Formula, Symmetry, System, experimental value, Theory, Remark, Result
In₂Al₂PBi₃, "P3m1, no. 156", -, -, HSE06, -, theoretical energy gap 0.0 eV
MgRh₂PtB, "P4/mmm, no. 123", -, -, LDA, -, density of states N(E) averaged over approximately EF ± 0.2 eV 0.727 states/eV per atom
Li₃Cu, "Fm3̄m, no. 225", -, -, PBEsol, -, E_form 0.1 eV/atom
TaVS₅, "P1̄, no. 2", -, -, r2SCAN, -, volume per atom 20 A^3/atom
tetragonal Cu₂HgI₄, -, uniaxial [001] strain of +1.5%, -, PBEsol, without LO-TO splitting, highest phonon wavenumber at q = 0 (without LO–TO splitting) 151 cm⁻¹
A15 Fe, Pm-3n, -, Fe (Im-3m): saturation moment per atom 2.221 μB (extrapolated to 0 K), HSE12, -, net magnetization 3.0 μ_B/atom
α-cristobalite SiO₂, -, ε_biax = +0.5% in the (001) plane, "unstrained SiO2 (amorphous, fused silica): band gap 9.0 eV (298 K)", HSE06, -, theoretical energy gap 7.4 eV
CaScAs, "P4/nmm, no. 129", -, -, MACE-MPA-0 (machine-learned potential), without LO-TO splitting, highest phonon wavenumber at q = 0 (without LO–TO splitting) 254 cm⁻¹
MgMnCu₄Si₂S₈, "Pm, no. 6", -, -, PET-OMat-S (machine-learned potential), -, bulk elastic modulus 76 GPa
Be₂Mg₂OTe₃, "P4̄m2, no. 115", -, -, DD-RSH-CAM, -, theoretical lowest direct bandgap 2.171 eV
TiSiO₄, "Cmmm, no. 65", -, -, LDA+U, -, effective mass of electrons 0.88 mₑ
BeMgZn₂Te₄, "P4̄2m, no. 111", -, -, HSE06, -, volume per atom 28 A^3/atom
TiRuNiAl, "F4̄3m, no. 216", -, -, optB88-vdW, -, volume per atom 13 A^3/atom
ordered Zn₀.₂₅Hg₀.₇₅Se₀.₂₅Te₀.₇₅, "R3m, no. 160", -, -, MS-B86bl, -, E_form -0.3 eV/atom
Ta₂Li, "P2₁/m, no. 11", P = 5 GPa, -, MS-PBEl, -, volume per atom 17 A^3/atom
ordered Sn₀.₁Ge₀.₃Si₀.₆, "Imm2, no. 44", -, -, BEEF-vdW, without LO-TO splitting, highest phonon wavenumber at q = 0 (without LO–TO splitting) 467 cm⁻¹
InGa₅Sb₃As₃, "P3m1, no. 156", -, -, HSE06, doubtful: it includes the strain energy of another functional's geometry, E_form -0.3 eV/atom
ordered In₀.₂Ga₀.₂Al₀.₆Sb, "Imm2, no. 44", -, -, PET-MAD-S 1.6 (machine-learned potential), -, GH 25.01 GPa; Young's modulus (Voigt–Reuss–Hill average) 64.05 GPa; VRH Poisson's ratio 0.281; Vickers hardness (empirical model) 3.776 GPa; polycrystalline longitudinal sound velocity 4.147 km s⁻¹; vt (polycrystal) 2.290 km s⁻¹
Mn3AgAs, P-4m2, -, -, r2SCAN, -, volume per atom 21 A^3/atom
Cu4Hg2SiGeS8, Pm, +1% uniaxial strain along [100], -, HSE06, -, longest Hg–neighbour distance in the first coordination sphere 2.594 angstrom; mean lateral strain ε_lat -0.269 %
ordered LiSrBr₀.₅Cl₂.₅, "P1, no. 1", -, -, PBEsol, -, volume per atom 25 A^3/atom
LaCdAsO, "P4/nmm, no. 129", -, -, r²SCAN+rVV10, -, hole effective mass (harmonic mean over directions) 0.350 mₑ
Ag₂CdSiS₃Te, "Cm, no. 8", -, -, HSE06, without LO-TO splitting, highest phonon wavenumber at q = 0 (without LO–TO splitting) 505 cm⁻¹
Te, "Fmmm, no. 69", -, Te (P3221): volume 33.77 Å³/atom (diffraction), BEEF-vdW, -, volume per atom 33 A^3/atom
BaTiRuAs₂, "I4̄m2, no. 119", -, -, mBEEF, -, volume per atom 22 A^3/atom
Mo₂RhPt, "Pmmm, no. 47", -, -, GAM, -, E_form -0.1 eV/atom
AlB2-type ZrB₂, -, +1.5% [0001]/[11̄00] shear strain, -, PBEsol, without LO-TO splitting, highest phonon wavenumber at q = 0 (without LO–TO splitting) 784 cm⁻¹
NaCuSe, Cmcm, at 6 GPa, -, PBEsol, -, softest optical mode frequency at q = 0 (negative if unstable) 48.22 cm⁻¹; direction-averaged optical dielectric constant 7.969; long-wavelength refractive index n∞ averaged over polarisation directions 2.823
A15 Cr₃Si, -, "-3% equibiaxial strain in (111), other strain components zero", -, r2SCAN, without LO-TO splitting, highest phonon wavenumber at q = 0 (without LO–TO splitting) 479 cm⁻¹
Rh₂SnPb₃, "Pn3̄m, no. 224", -, -, r2SCAN, doubtful, "density of states N(E) averaged over approximately EF ± 0.4 eV 0.491 states/eV per atom; energy of mixing ΔE_mix (reference states: RhSn₂ and RhPb₂, both in space group Fm3̄m) 24.36 meV per atom"
ZnTe, F-43m, -, volume 28.22 Å³/atom (diffraction), mBEEF, -, volume per atom 29 A^3/atom
Sr₆HfO₈, "Fm3̄m, no. 225", -, -, evGW0@r²SCAN, -, theoretical energy gap 5.6 eV